compound	space group	case	method	remark	result	experimental value
ordered Na$_{0.125}$Li$_{0.875}$F	Fm$\bar{3}$m	-	PBEsol	-	energy relative to the composition-weighted average of LiF and NaF in their Fm$\bar{3}$m forms 31.53 meV per atom	-
Au$_3$In	Fmmm	-	PBEsol	-	cell volume per atom 17.9 A^3/atom	Au3In (Pmmn): volume = 17.98 Å³/atom (diffraction)
ordered Hf$_{0.5}$Ti$_{0.5}$O$_2$	P2$_1$	niobium dopant on a titanium site (Nb$_{\mathrm{Ti}}$), 12.5% Nb substitution	PBEsol	doubtful	net magnetic moment of the simulation cell (spin only) 1 Bohr magnetons	-
(1 1 0) rocksalt ZrN surface	-	d$_{slab}$ = 9.7 Å	PBEsol	-	density of states within about 0.2 eV of the Fermi energy 0.362 states/eV per atom	-
BaPd$_2$PAs	P4/mmm	neutral missing phosphorus atom (V$_{\mathrm{P}}$), 30-site supercell	PBEsol	-	average outward breathing displacement of the defect's nearest neighbours -0.043 Å; maximum atomic displacement in the host lattice 0.177 Å	-
WGeSi	I4mm	hafnium dopant on a tungsten site (Hf$_{\mathrm{W}}$), 1-in-9 replacement	PET-MAD-S 1.6 (machine-learned potential)	-	ΔE$_{sub}$ -0.27 eV	-
Mn$_3$Sn	P6$_3$/mmc	-	PBEsol	-	cell volume per atom 13.2 A^3/atom	-
TaWMo2P4	Cm	neutral P vacancy (next to 3 Mo and 3 W), 24-atom cell, from the pure elements	LDA	doubtful: it includes the strain energy of another functional's geometry	energy of formation 3.94 eV	-